Simulation summary

formula; space group; system; theory; remark; highest phonon wavenumber at q = 0 (without LO–TO splitting) [cm-1]; observed
Sn₄SiGe₅; Imm2; -3% biaxial strain parallel to (010); DFT (PBEsol); without LO-TO splitting; 360; -
SrInSiH; P3m1; -; MACE-MPA-0 (machine-learned potential); without LO-TO splitting; 1075; -
Ta₈AlGaGe₂; P422; +1.2% biaxial strain parallel to (001); DFT (PBEsol); without LO-TO splitting; 429; -
La3Ni2Au; P4/mmm; on the lattice of Y3Ni2Au; HSE06 hybrid DFT; without LO-TO splitting; 140; -
AgSc₂AsSe₂; I-4m2; [100] axis strained uniaxially by +3%; DFT (PBEsol); without LO-TO splitting; 272; -
Li3H3I2ClBr3; Cm; +1% biaxial strain in the (001) plane; r2SCAN meta-GGA; without LO-TO splitting; 2750; -
α-YC₂; -; +1% biaxial strain parallel to (001); HISS; without LO-TO splitting; 1780; -
NaLi3B2F10; C2/m; +1% biaxial strain in the (001) plane, other dimensions held; HSE06 hybrid DFT; without LO-TO splitting; 1110; -
Y₂FeZnO₆; R-3; using the La₂FeZnO₆ cell parameters; r2SCAN meta-GGA; "doubtful; without LO-TO splitting"; 594; -
Ba₂Hg; I4/mmm; -; rev-vdW-DF2; without LO-TO splitting; 87; -
Ruddlesden–Popper Sr3Ti2O7; I4/mmm; +0.75% shear strain between [100] and [001]; r2SCAN meta-GGA; without LO-TO splitting; 689; -
TaNbPt₂Pd₈; C2/m; [100] axis strained uniaxially by +1.5%; DFT (PBEsol); without LO-TO splitting; 216; -
SnPtS₂TeSe; C2/m; [010] axis strained uniaxially by +1.2%; r2SCAN+D3(BJ); without LO-TO splitting; 312; -
FeCoAl2; Fm-3m; at 5 GPa; BEEF-vdW; without LO-TO splitting; 375; -
MgAg₂SnSe₄; I-42m; +0.5% biaxial strain parallel to (100); SevenNet-l3i5+D3(BJ) (machine-learned potential); without LO-TO splitting; 278; -
NbFe₂In; Fm-3m; +2% biaxial strain parallel to (110); HSE06 hybrid DFT; without LO-TO splitting; 277; -
ZrTaFeAl₃; R3m; -; DFT (PBEsol); without LO-TO splitting; 518; -
Na₂MgC₂O₆; R-3; -; DFT (PBEsol); without LO-TO splitting; 1438; -
SbAlPAs; P-4m2; -; HSE06 hybrid DFT; without LO-TO splitting; 382; -
MgHg2S3; Cc; +3.6% uniaxial strain along [010]; MACE-MPA-0 (machine-learned potential); without LO-TO splitting; 305; -
MgCd₃S₂Se₂; R3m; pressure: 4.5 GPa; DFT (PBEsol); without LO-TO splitting; 348; -
CuSiAsS; R3m; -; r2SCAN meta-GGA; without LO-TO splitting; 561; -
delafossite YCuO2; R-3m; +2% uniaxial strain along [11-20]; DFT (PBEsol); without LO-TO splitting; 674; -
WGe; P2₁3; [111] axis strained uniaxially by -3%; r2SCAN meta-GGA; without LO-TO splitting; 312; -
Sr4SSe3; Cmmm; -; r2SCAN meta-GGA; without LO-TO splitting; 197; -
VGa; Cmcm; +0.75% biaxial strain parallel to (001); r2SCAN meta-GGA; without LO-TO splitting; 313; -
VNi₂Si₂; I4/mmm; -; DFT (PBEsol); without LO-TO splitting; 590; -
Sr₂PdCu; R3m; -3% biaxial strain parallel to (11-20); CHGNet 0.3.0 (machine-learned potential); without LO-TO splitting; 163; -
wurtzite ZnTe; P6₃mc; -2.4% biaxial strain parallel to (10-10); r2SCAN meta-GGA; without LO-TO splitting; 191; unstrained ZnTe (zinc blende, F-43m): highest zone-centre phonon = 177 cm⁻¹ (single crystal, 300 K, off-resonance Raman)
Rb₂InScS₄; P2/m; -; r2SCAN meta-GGA; without LO-TO splitting; 304; -
SnCuGe; F-43m; -; AM05; without LO-TO splitting; 153; -
Si₅C₂Ge₃; R3m; pressure: 8 GPa; r2SCAN meta-GGA; without LO-TO splitting; 772; -